Calculated properties

## Hg2Be9Te9 (P3m1)
r2SCAN results
V/N: 24.2 Å3/atom

## Zr2Co2GeTe (R3m)
r2SCAN results
V/N: 17.6 Å3/atom

## NiCu3Ga4Al4 (I-42m)
r2SCAN results
V/N: 15.4 Å3/atom

## Mg2NiAl3 (P63/mmc)
PBEsol results
V/N: 16.1 Å3/atom

## MgAuGa (P-62m)
r²SCAN+rVV10 results
V/N: 17.4 Å3/atom
experiment: volume = 17.62 Å³/atom (296 K, diffraction)

## SrAuIn4 (Cmcm)
r2SCAN results
V/N: 25.6 Å3/atom

## AgMgBeAlTe4 (Pc)
HSE06 results
V/N: 29.1 Å3/atom

## In2WO4 (Cm), no spin
r2SCAN results
V/N: 20.7 Å3/atom

## MgZnTe3 (Pnma)
r²SCAN+rVV10 results
V/N: 28.7 Å3/atom

## LiZr2RhIrCuSn2 (P3m1)
r²SCAN+rVV10 results
V/N: 17.6 Å3/atom

## LuTaC2 (R-3m)
r2SCAN results
V/N: 12.4 Å3/atom

## Fe2O3 (Imm2)
r²SCAN+U results
V/N: 16.2 Å3/atom
experiment: Fe2O3 (R-3c): volume = 10.06 Å³/atom (diffraction)